Calculated properties

crystal & symmetry & experiment & method & atomic volume [Å^3/atom] \\
\hline
A15 Nb3Pb & Pm-3n & volume = 18.96 Å³/atom (diffraction) & HSE06 & 18.9 \\
CaWF6 & Fm-3m & - & PET-MAD-S 1.6 (machine-learned potential) & 18.9 \\
Na4GaI5 & C2/m & - & HSE06 & 34.8 \\
half-Heusler LuPdBi & - & - & r2SCAN & 24.1 \\